First-principles data

compound & space group & system & theory & result & experiment \\
\hline
NbMo$_2$CrN$_4$ & P2/m, no. 10 & ε_[100] = +0.75%, uniaxial & DFT (PBEsol) & cell length a 4.907 Å; b 2.822 Å; lattice parameter c 5.545 Å; ρ 8.496 g/cm^3; mean nearest-neighbour distance 2.116 Å; shortest bond length from Mo to its first coordination sphere 2.125 Å & - \\
ordered K$_{0.5}$Na$_{1.5}$Ga$_3$ & I4mm, no. 107 & under an applied pressure of 3 GPa & DFT (r2SCAN) & cell length a 5.839 Å; lattice parameter c 13.10 Å; ρ 3.916 g/cm^3; mean nearest-neighbour distance 2.694 Å; shortest bond length from Na to its first coordination sphere 2.920 Å; maximum distance from Na to its first-shell neighbors 3.543 Å & - \\
TiSi$_2$O$_6$ & C2, no. 5 & ε$_{biax}$ = -0.8% in the (001) plane & DFT (PBEsol) & cell length a 9.331 Å; b 4.904 Å; lattice parameter c 5.673 Å; ρ 2.560 g/cm^3; mean nearest-neighbour distance 1.654 Å; shortest bond length from Ti to its first coordination sphere 1.805 Å & - \\
MgTaNbO$_6$ & P4$_2$nm, no. 102 & ε$_{biax}$ = +0.75% in the (001) plane & DFT (PBEsol) & cell length a 4.761 Å; lattice parameter c 9.124 Å; ρ 6.329 g/cm^3; mean nearest-neighbour distance 1.990 Å; shortest bond length from Mg to its first coordination sphere 2.095 Å; maximum distance from Mg to its first-shell neighbors 2.108 Å & - \\
lead hafnate & P4mm, no. 99 & ε_[001] = -0.8%, uniaxial & DFT (PBEsol) & cell length a 4.104 Å; lattice parameter c 4.146 Å; ρ 10.31 g/cm^3; mean nearest-neighbour distance 2.133 Å; shortest bond length from O to its first coordination sphere 1.977 Å; maximum distance from O to its first-shell neighbors 2.168 Å & - \\
HfZr$_2$TiO$_8$ & R3m, no. 160 & - & DFT (PBEsol) & cell length a 3.544 Å; lattice parameter c 34.23 Å; ρ 7.180 g/cm^3; mean nearest-neighbour distance 2.123 Å & - \\
K$_2$Fe$_3$SnF$_{12}$ & C2/m, no. 12 & - & PBE+U & cell length a 12.83 Å; b 7.435 Å; lattice parameter c 7.846 Å; ∠(a, c) of the conventional cell 123.0 deg & - \\
yttrium niobate & P2$_1$, no. 4 & ε$_{biax}$ = -1% in the (001) plane & DFT (r2SCAN) & cell length a 5.142 Å; b 5.142 Å; lattice parameter c 5.417 Å; ρ 5.747 g/cm^3; mean nearest-neighbour distance 2.013 Å; shortest bond length from O to its first coordination sphere 1.906 Å & unstrained YNbO4 (β-fergusonite, C2/c): density 5.57 g/cm³ (calculated from cell) \\
dimolybdenum nitride & R$\bar{3}$m, no. 166 & ε_[0001] = +1.5%, uniaxial & DFT (PBEsol) & cell length a 2.858 Å; lattice parameter c 14.99 Å; ρ 9.673 g/cm^3; mean nearest-neighbour distance 2.132 Å; shortest bond length from Mo to its first coordination sphere 2.132 Å; maximum distance from Mo to its first-shell neighbors 2.132 Å & unstrained Mo2N (cubic, Fm-3m): density 9.46 g/cm³ (298 K) \\
SnSi$_6$C$_5$Ge$_2$ & R3m, no. 160 & - & rev-vdW-DF2 & cell length a 3.216 Å; lattice parameter c 66.98 Å; ρ 4.090 g/cm^3; mean nearest-neighbour distance 2.030 Å & - \\
PbZnTe2 & I4/mcm & at 1 GPa & DFT (PBEsol) & cell length a 7.809 Å; lattice parameter c 6.955 Å; ρ 8.267 g/cm^3; mean nearest-neighbour distance 2.837 Å; shortest bond length from Zn to its first coordination sphere 2.668 Å; maximum distance from Zn to its first-shell neighbors 2.668 Å & - \\
rock-salt CsCl & Fm-3m & at 2 GPa & DFT (r2SCAN) & cell length a 6.762 Å; ρ 3.616 g/cm^3; mean nearest-neighbour distance 3.381 Å; shortest bond length from Cl to its first coordination sphere 3.381 Å; maximum distance from Cl to its first-shell neighbors 3.381 Å; relative change in volume ΔV/V$_0$ -9.957 % & CsCl (halite type, Fm-3m) at ambient pressure: density 3.23 g/cm³ (high-temperature phase); CsCl (β, NaCl type, Fm-3m) at ambient pressure: a = 6.94 Å \\
ordered Sn$_{0.5}$Si$_{4.5}$C & Cm, no. 8 & ε_[010] = -1%, uniaxial & DFT (PBEsol) & cell length a 12.24 Å; b 3.553 Å; lattice parameter c 10.38 Å; ρ 3.203 g/cm^3; mean nearest-neighbour distance 2.083 Å; shortest bond length from C to its first coordination sphere 1.911 Å & - \\
PbRu$_3$O$_8$ & Cmmm, no. 65 & ε$_{biax}$ = -1.5% in the (001) plane & DFT (PBE) & cell length a 6.457 Å; b 6.568 Å; lattice parameter c 6.479 Å; ρ 7.716 g/cm^3; mean nearest-neighbour distance 1.971 Å; shortest bond length from Ru to its first coordination sphere 1.917 Å & - \\
Rb$_2$Mg$_2$SbBi & P4mm, no. 99 & ε_[001] = -2%, uniaxial & DFT (PBE) & cell length a 4.986 Å; lattice parameter c 8.562 Å; ρ 4.293 g/cm^3; mean nearest-neighbour distance 3.244 Å; shortest bond length from Sb to its first coordination sphere 2.969 Å; maximum distance from Sb to its first-shell neighbors 2.969 Å & - \\
RuCo$_2$NiSi$_8$ & C2/m, no. 12 & under an applied pressure of 6 GPa & DFT (PBE) & cell length a 12.71 Å; b 3.777 Å; lattice parameter c 6.620 Å; ρ 5.322 g/cm^3; mean nearest-neighbour distance 2.300 Å; shortest bond length from Ni to its first coordination sphere 2.312 Å & - \\
ZnHgSeTe & Pmm2, no. 25 & ε$_{biax}$ = -0.5% in the (100) plane & DFT (PBE) & cell length a 4.372 Å; b 4.384 Å; lattice parameter c 6.215 Å; ρ 6.586 g/cm^3; mean nearest-neighbour distance 2.616 Å; shortest bond length from Se to its first coordination sphere 2.543 Å & - \\
EuPr$_4$ZnTl$_2$ & I4/mcm, no. 140 & - & PBE+U & cell length a 12.70 Å; lattice parameter c 6.212 Å & - \\
In$_2$AlAsSb$_2$ & Imm2, no. 44 & - & DFT (PBEsol) & cell length a 4.403 Å; b 4.434 Å; lattice parameter c 18.71 Å; ρ 5.228 g/cm^3; mean nearest-neighbour distance 2.665 Å & - \\
AgCrSeTe & R3m, no. 160 & - & DFT (PBEsol) & cell length a 4.307 Å; lattice parameter c 19.58 Å; ρ 5.805 g/cm^3; mean nearest-neighbour distance 2.450 Å; shortest bond length from Ag to its first coordination sphere 2.547 Å; maximum distance from Ag to its first-shell neighbors 2.793 Å & - \\
Bi$_2$ScAlO$_6$ & P4/mmm, no. 123 & under an applied pressure of 8 GPa & DFT (r2SCAN) & cell length a 3.881 Å; lattice parameter c 7.623 Å; ρ 8.475 g/cm^3; mean nearest-neighbour distance 2.039 Å; shortest bond length from Bi to its first coordination sphere 2.674 Å; maximum distance from Bi to its first-shell neighbors 2.766 Å & - \\
Ga$_7$CCl$_{12}$ & R$\bar{3}$, no. 148 & - & DFT (PBE) & cell length a 13.07 Å; lattice parameter c 9.141 Å; ρ 3.409 g/cm^3; mean nearest-neighbour distance 2.404 Å & - \\
In2NAs & R3m & - & DFT (PBE) & cell length a 3.938 Å; lattice parameter c 39.75 Å; ρ 5.945 g/cm^3; mean nearest-neighbour distance 2.348 Å; shortest bond length from As to its first coordination sphere 2.569 Å; maximum distance from As to its first-shell neighbors 2.696 Å & - \\
SnSi$_2$Ge$_3$ & I$\bar{4}$m2, no. 119 & ε$_{biax}$ = +3% in the (001) plane & DFT (PBE) & cell length a 4.216 Å; lattice parameter c 17.03 Å; ρ 4.309 g/cm^3; mean nearest-neighbour distance 2.515 Å; shortest bond length from Sn to its first coordination sphere 2.650 Å; maximum distance from Sn to its first-shell neighbors 2.650 Å & - \\
Hf$_2$WSiC$_4$ & P3m1, no. 156 & - & DFT (r2SCAN) & cell length a 3.377 Å; lattice parameter c 11.11 Å; ρ 9.342 g/cm^3; mean nearest-neighbour distance 2.002 Å; shortest bond length from Si to its first coordination sphere 1.904 Å; maximum distance from Si to its first-shell neighbors 2.014 Å & - \\
InPS$_4$ & I$\bar{4}$, no. 82 & ε$_{biax}$ = -1% in the (001) plane & DFT (PBE) & cell length a 5.790 Å; lattice parameter c 9.239 Å; ρ 2.938 g/cm^3; mean nearest-neighbour distance 2.137 Å; shortest bond length from S to its first coordination sphere 2.059 Å; maximum distance from S to its first-shell neighbors 2.059 Å & unstrained InPS4 (tetragonal, I-4): a = 5.59 Å, density 3.177 g/cm³ (calculated from X-ray cell) \\
tin telluride & Cmcm, no. 63 & ε_[100] = -0.5%, uniaxial & rev-vdW-DF2 & cell length a 4.487 Å; b 12.38 Å; lattice parameter c 4.580 Å; ρ 6.431 g/cm^3; mean nearest-neighbour distance 2.946 Å; shortest bond length from Te to its first coordination sphere 2.946 Å & unstrained SnTe (β, cubic, Fm-3m): density 6.445 g/cm³ \\
PZT 50/50 & P4mm, no. 99 & - & DFT (PBE) & cell length a 4.002 Å; ρ 7.557 g/cm^3; mean nearest-neighbour distance 2.068 Å & - \\
CaPd$_2$As$_2$ & I4/mmm, no. 139 & ε$_{biax}$ = +1% in the (001) plane & DFT (PBEsol) & cell length a 4.323 Å; lattice parameter c 10.03 Å; ρ 7.135 g/cm^3; mean nearest-neighbour distance 2.648 Å; shortest bond length from Ca to its first coordination sphere 3.296 Å; maximum distance from Ca to its first-shell neighbors 3.311 Å & unstrained CaPd2As2 (ThCr2Si2-type, collapsed tetragonal, I4/mmm): a = 4.282, c = 10.088 Å (powder XRD) \\
MgCdSn2O4 & Pm & at 4 GPa & PBE+D3(BJ) & cell length a 4.947 Å; b 3.410 Å; lattice parameter c 7.417 Å; ρ 5.902 g/cm^3; mean nearest-neighbour distance 2.067 Å; shortest bond length from Cd to its first coordination sphere 2.187 Å & - \\
Bi$_2$Sb$_2$Se$_3$Te$_3$ & Cm, no. 8 & ε$_{biax}$ = +3% in the (001) plane & PBE+D3(BJ) & cell length a 20.29 Å; b 4.324 Å; lattice parameter c 7.121 Å; ρ 6.899 g/cm^3; mean nearest-neighbour distance 2.926 Å; shortest bond length from Bi to its first coordination sphere 2.889 Å & - \\
HfZrTiN$_3$ & Imm2, no. 44 & ε_[100] = -1.6%, uniaxial & DFT (r2SCAN) & cell length a 3.110 Å; b 4.474 Å; lattice parameter c 9.533 Å; ρ 9.005 g/cm^3; mean nearest-neighbour distance 2.193 Å; shortest bond length from Zr to its first coordination sphere 2.234 Å & - \\